Formula	Symmetry	System	measured	Functional	Remark	Result
As2 Ba1 Mn2	I4/mmm	+1% biaxial strain in the (001) plane	unstrained As2 Ba1 Mn2 (tetragonal ThCr2Si2-type, I4/mmm): ordered moment = 3.88 μB (for Mn, 10 K, neutron powder diffraction)	DFT (LDA)	-	largest spin moment on one atom 2.924 μB
NaCl-type ZrAs	-	-	a = 5.434 Å (B1)	DFT-PBE	-	density 6.738 g/cm³; mean distance to the nearest neighbour 2.736 Å; lattice constant a 5.471 Å; shortest distance from Zr to another atom 2.736 Å
Li1 Sb1 Zn1	P4/nmm	-	-	DFT-PBE	-	theoretical band gap 0.0 eV
F1 H4 N1	P63mc	+4.5% shear strain between [1-100] and [0001]	-	DFT-r2SCAN	-	theoretical band gap 6.5 eV
Ge1 O2	P42/mnm	on the lattice of TiO2	unstrained Ge1 O2 (rutile, P42/mnm): band gap = 4.68 eV (10 K, optical absorption)	HSEsol	-	theoretical band gap 2.3 eV
Co1 Ga1 La2 O6	R-3	-	-	DFT-r2SCAN	-	net magnetic moment 0.0 μB/atom
alpha-W	-	-	C44 = 161 GPa (bcc, single crystal, 298 K)	DFT-PBE	-	elastic constant C44 144.5 GPa
Hf1 N1 Ti1	Cmmm	-1.5% uniaxial strain along [100]	-	DFT-PBEsol	-	density of states within about 0.2 eV of the Fermi level 0.457 states/eV per atom; energy relative to the unstrained cell 3.525 meV/atom; uniaxial stress, positive in tension -5.477 GPa
Pt1 S2 Se2 Sn1	-	two-dimensional structure, -1.2% biaxial strain in its plane	-	HSEsol	-	theoretical smallest direct gap 2.057 eV
Ba1 Br2 Fe2 P2	C2/m	-	-	DFT-PBEsol	-	largest spin moment on one atom 1.337 μB
zinc-blende SiGe	-	+1.5% biaxial strain in the (001) plane	-	Tersoff (force field)	-	volume 22 Å³/atom
N3 Ta2 W1	P-6	-	-	PET-OMAD-S (machine-learned potential)	-	volume 11 Å³/atom
Cl1 N2 Sc1 V2	P-6m2	-	-	SCAN	-	formation energy -1.2 eV/atom
AgCuAl	R3m	on the lattice of AgCuIn	-	DFT (LDA)	-	mean Fermi velocity 9.943 10⁵ m/s
Ca2VN3	C2/c	-	-	DFT-PBEsol	-	lowest optical phonon at the zone centre (negative if imaginary) 78.88 cm⁻¹; mean electronic relative permittivity 7.074; long-wavelength refractive index (mean over directions) 2.660
In1 Te1	Fm-3m	at 2 GPa	-	WC	-	density of states within about 0.2 eV of the Fermi level 0.458 states/eV per atom; mean Fermi velocity 10.17 10⁵ m/s
Cd2Sn2Se3S	I4/mmm	at 1 GPa	-	DFT-r2SCAN	-	density of states within about 0.2 eV of the Fermi level 0.159 states/eV per atom
Cd2 S2 Se1 Zn1	I-4m2	+0.5% biaxial strain in the (001) plane	-	PBE0@PBE	-	theoretical smallest direct gap 2.728 eV
RhNi2Au2B2	Pbam	-	-	DFT-PBE	-	formation energy 0.1 eV/atom
Re2 Se1 Sn2 Te7	P3m1	-	-	r2SCAN+rVV10	-	density of states within about 0.4 eV of the Fermi level 0.602 states/eV per atom
La4 Lu1 Sc3 Si4	C2/m	+0.5% uniaxial strain along [001]	-	PET-OMAD-S (machine-learned potential)	-	energy relative to the unstrained cell 0.167 meV/atom; uniaxial stress, positive in tension 0.428 GPa
Br1 Cl2 La1	Pm	-3% uniaxial strain along [100]	-	DFT-PBEsol	-	longest distance from La to its first shell of neighbours 3.093 Å; mean transverse strain 0.804 %
alpha-NaVO3	C2/c	+1% biaxial strain in the (100) plane	NaVO3 (C2/c): a = 10.543, b = 9.458, c = 5.876 Å (powder XRD, on the paper's own axes); unstrained NaVO3 (α, monoclinic, C2/c): density = 2.91 g/cm³ (single crystal, calculated from measured cell, X-ray density)	DFT-PBEsol	-	lattice constant a 10.59 Å; lattice constant b 9.638 Å; lattice constant c 5.957 Å; density 2.842 g/cm³; mean distance to the nearest neighbour 1.817 Å; shortest distance from O to its first shell of neighbours 1.643 Å
As1 K2 Sb1 Sn2	P3m1	+1% uniaxial strain along [1-100]	-	DFT-PBE	doubtful: the gap is so narrow that the bands may be inverted	mean electron effective mass 0.98 m_e
half-Heusler NiMnSb	F-43m	-	ordered moment = 3.85 μB (half-Heusler, for Mn, spin moment only, XMCD sum rules)	TPSS	-	density of states within about 0.2 eV of the Fermi level 0.236 states/eV per atom; mean Fermi velocity 8.353 10⁵ m/s; spin polarisation near the Fermi level 94.98 %; largest spin moment on one atom 3.690 μB
hexagonal perovskite RbNiCl3	-	-	-	PBE0	-	net magnetic moment 0.4 μB/atom
hexagonal Gd2O3	P-3m1	-1% biaxial strain in the (0001) plane	-	WC	-	net magnetic moment 2.8 μB/atom
rock-salt PbSe	Fm-3m	-	band gap = 0.27 eV (halite)	DFT-HSE06	-	theoretical band gap 0.7 eV
Ag1 F2 Li1	Cm	-0.8% uniaxial strain along [100]	-	DFT-PBEsol	doubtful: the differences between the cells may be largely numerical noise or rounding	mean electron effective mass 0.76 m_e
Bi3Te2Se	P3m1	-0.8% biaxial strain in the (0001) plane	-	PBE+D3(BJ)	-	energy relative to the unstrained cell 0.887 meV/atom; mean in-plane stress, positive in tension -0.550 GPa
NbNi9Zn2	P4/mmm	-	-	PET-OMat-S (machine-learned potential)	-	shear modulus (Hill average) 79.21 GPa; Young's modulus (Hill average) 207.4 GPa; elastic constant C11 249.7 GPa; elastic constant C12 145.9 GPa; elastic constant C13 151.1 GPa; elastic constant C33 236.0 GPa
Al2GeSiO7	Cm	-	-	SevenNet-l3i5 (machine-learned potential)	-	lowest optical phonon at the zone centre (negative if imaginary) -40.55 cm⁻¹